Computed values

GFN1-xTB (tight binding) predicts that beta-Cu2HgI4 (+3% strain along [001], no Poisson relaxation) has a calculated min. direct gap of 2.842 eV. In experiments on Cu2HgI4 (I-42m), the band gap is 1.96 eV (film, optical measurement). rSCAN gives ordered Hf0.5Zr0.5Br2.5Cl0.5 (space group Cm) (remark: doubtful: it includes the strain energy of another functional's geometry) a formation energy of -1.75 eV per atom. r²SCAN predicts that SrCd2O3 (space group Immm) has a lowest optical phonon frequency at Γ (imaginary shown as negative) of -125.6 1/cm. GGA-PBEsol predicts that Fe3Ge (space group Fm-3m) (+1.2% [111] uniaxial strain) has a net magnetic moment μ of 1.28 μ_B/atom. When unstrained Fe3Ge (Fm-3m) is measured, the saturation moment per atom is 1.323 μB (saturation magnetisation). GGA-PBEsol gives ordered Ga0.5Al0.5N (space group R-3m) (under an applied pressure of 6 GPa) a lowest optical phonon frequency at Γ (imaginary shown as negative) of 141.7 1/cm, a Tr(κL)/3 at 300 K of 15.52 W/(m·K), a lattice thermal conductivity κ⊥ (normal to c) at 300 K of 17.77 W/(m·K), a κph ∥ c at 300 K of 11.01 W/(m·K) and an isotropic average of the lattice thermal conductivity tensor at 300 K in the absence of isotopic disorder of 15.63 W/(m·K). PBEsol on HSE06 bands with spin–orbit coupling predicts that Zr2N2S (space group P-3m1) (-2.4% uniaxial strain along [0001]) has a spherically averaged electron mobility μn (300 K) of 205.8 cm² V⁻¹ s⁻¹, an electron mobility along the stress direction at 300 K of 129.1 cm² V⁻¹ s⁻¹, an average electron mobility perpendicular to the stress at 300 K of 244.1 cm² V⁻¹ s⁻¹, a directionally averaged hole mobility at 300 K of 210.8 cm² V⁻¹ s⁻¹, a hole mobility along the stress direction at 300 K of 236.4 cm² V⁻¹ s⁻¹ and a μp (⊥ stress, avg., 300 K) of 198.0 cm² V⁻¹ s⁻¹. LDA predicts that PbSi3 (space group C2/m) has an atomic volume of 23.1 A^3/atom. rVV10 predicts that LaBr2 (space group R3m) ((0001) in-plane biaxial strain of +2.4%, no out-of-plane cell relaxation) has a lowest optical phonon frequency at Γ (imaginary shown as negative) of 84.20 1/cm. r²SCAN gives CsLuSSe (space group R3m) a formation energy of -2.01 eV per atom. LDA gives L12 PdCu3 (space group Pm-3m) (at 4.5 GPa) (remark: without LO-TO splitting) a highest phonon wavenumber at q = 0 (without LO–TO splitting) of 272 1/cm. HSE06+D3(BJ) gives NaCdI3 (space group C2/m) a calculated energy gap of 3.23 eV. r²SCAN gives Cu4SnTe4 (space group I-42m) a density of states within about 0.2 eV of the Fermi energy of 0.383 states/eV per atom. HSE gives MnPtO4 (space group I41md) (remark: not the ground state; doubtful) a calculated energy gap of 0.53 eV. HSE gives antiperovskite Gd3AlC (-3.6% (001) biaxial strain) a lowest optical phonon frequency at Γ (imaginary shown as negative) of -222.3 1/cm. r²SCAN predicts that SrPdCl4 (space group I4/mcm) has a harmonic mean of the directional hole effective masses of 2.248 m_e and a Γ-point frequency of the computational cell's topmost phonon branch of 312.2 1/cm. GGA-PBEsol gives TaMo2 (space group P4/nmm) a ρph(300 K) in the ab plane of 4.376 μΩ cm, a ρc (phonon-limited, 300 K) of 6.341 μΩ cm, a total EPC strength λ of 0.212 and an electronic mean free path at T = 300 K of 21.14 nm. SevenNet-0 (machine-learned potential) gives ordered TiRhAs0.5P0.5 (space group P-4m2) a compression modulus of 149 GPa. optB88-vdW gives CdInGaSe2Te2 (space group C2) a formation energy of -0.46 eV per atom. HSE gives SnGeSi4 (space group I-4m2) (shear strain of +1.2% between the [110] and [001] directions) a calculated min. direct gap of 0.849 eV. optB88-vdW gives InGa5P5Sb (space group P3m1) (+1.2% (0001) biaxial strain) a strain energy per atom of 3.266 meV atom⁻¹ and an average in-plane normal stress (+ tensile, − compressive) of 1.696 GPa. MN12-SX gives TiIrCoAl (space group F-43m) (on the lattice of HfIrCoAl) a density of states within about 0.2 eV of the Fermi energy of 0.211 states/eV per atom, a spin polarization around the Fermi energy of 100 % and a maximum spin magnetic moment on a single atom of 1.746 μB. HSE gives LuNa2GaS4 (space group I-4) a calculated min. direct gap of 4.319 eV. SevenNet-0 (machine-learned potential) predicts that ZnAl2SeS3 (space group Cm) has a formation energy of -0.97 eV per atom. LDA gives NaInTiF6 (space group P312) an atomic volume of 15.4 A^3/atom.